* Cu2ZnSnS4 in I-42m: LDA+U volume 18.7 Å³ per atom [measured: Cu2ZnSnS4 (I-4): volume = 20.02 Å³/atom (293 K, diffraction)]
* HfWO5 in Pmn21, -0.5% uniaxial strain along [100]: RPBE volume 14.8 Å³ per atom
* In3As2Sb in I-4m2: DFT (PBE) volume 31.8 Å³ per atom
* LuTiSeO6 in P312, on the lattice of LuTiSO6: DFT (PBE) mean distance to the nearest neighbour 1.929 Å, mean distance from the Se site to its 6 nearest neighbours 1.891 Å
* SnGeSi4N8 in Pm, #6, (001)-plane biaxial strain: -2%: PBE0@PBE calculated band gap 4.83 eV
* Zn2SSe in P-4m2, -0.8% biaxial strain in the (001) plane: DFT (PBEsol) volume 20.6 Å³ per atom
* Re2Se3S, sheet, -1.5% biaxial strain in its plane: DFT (PBEsol) (remark: doubtful) electron affinity 3.86 eV
* Al5InN6 in P31m, -1.5% biaxial strain in the (0001) plane: PET-OMAD-S (machine-learned potential) energy relative to the unstrained cell 6.383 meV/atom, mean in-plane stress, positive in tension -6.226 GPa
* Ca4ZnO5 in I4/mmm, +3% uniaxial strain along [001]: DFT (PBE) lattice constant a 3.360 Å, lattice constant c 24.19 Å, density 3.716 g/cm³, mean distance to the nearest neighbour 2.298 Å, shortest distance from O to its first shell of neighbours 2.240 Å, longest distance from O to its first shell of neighbours 2.557 Å
* Ti4SiPd in P-6m2, #187, cell parameters taken from Ru4SiPd: DFT (PBE) mean distance to the nearest neighbour 2.456 Å, mean distance from the Ti site to its first shell of neighbours 2.746 Å
* ordered GeS1.5Se0.5 in P3m1, #156: PBE+D3(BJ) lowest optical phonon at the zone centre (negative if imaginary) 31.95 cm⁻¹
* NbHf5N6 in C2/m, #12, -2% uniaxial strain parallel to [100]: DFT (PBEsol) longest distance from N to its first shell of neighbours 2.278 Å, mean transverse strain 0.544 %
* PbSi5C2Ge4 in Pm, #6: GFN1-xTB (tight binding) density of states within about 0.4 eV of the Fermi level 0.337 states/eV per atom
* alpha-tantalum hemicarbide in P-3m1, #164, (0001)-plane biaxial strain: +1%: DFT (PBEsol) lowest optical phonon at the zone centre (negative if imaginary) 126.6 cm⁻¹
* AlCdNb4C2 in P-6m2, #187: MACE-MPA-0 (machine-learned potential) volume 15.5 Å³ per atom
* Zn2NBr, two-dimensional (2D) nanosheet: DFT (PBE) lowest optical phonon at the zone centre (negative if imaginary) 67.89 cm⁻¹